* NaLiTe (#189): DFT (PBEsol) E_f -0.97 eV atom⁻¹
* Sr2CuInO3S (#129), -0.8% isotropic strain within the (001) plane: r2SCAN+D3(BJ)-ATM calculated lowest direct bandgap 1.315 eV; vs experiment: unstrained Sr2CuInO3S (P4/nmm): band gap 2.29 eV (powder, diffuse reflectance)
* TaNb2 (#65): r2SCAN meta-GGA wavenumber of the lowest-lying optical phonon at the Brillouin zone centre (negative if imaginary) 93.34 cm⁻¹
* CaVO3 (#63): HSE06 hybrid DFT calculated E_g 3.80 eV
* La2P (#141): r2SCAN meta-GGA electrical resistivity at 300 K 65.4 μΩ-cm
* Pt2ZnGa2 (P-3m1): optB88-vdW (remark: doubtful: it includes the strain energy of another functional's geometry) E_f -0.51 eV atom⁻¹
* Pb3SnSe4 (#12): r2SCAN meta-GGA mean nearest-neighbour (NN) distance of selenium for a coordination number of 6 3.070 Å
* half-Heusler TaFeSb, +0.8% isotropic strain within the (111) plane: MS1 atomic volume 17.2 Å³ per atom
* ordered NaIn0.5Al0.5SeS (#5): DFT (PBEsol) bulk modulus B 27 GPa
* Ta2ZrN3 (Ima2), on the lattice of Ta2NbN3: r2SCAN meta-GGA mean nearest-neighbor separation 2.063 Å, avg. NN distance at the Zr site (6 neighbors) 2.205 Å
* ZrCu2Sn2 (I4/mmm): OFR2 average DOS within approximately ±0.2 eV of the Fermi level 0.400 states/eV per atom
* AcCuOTe (P4/nmm): HISS calculated E_g 2.58 eV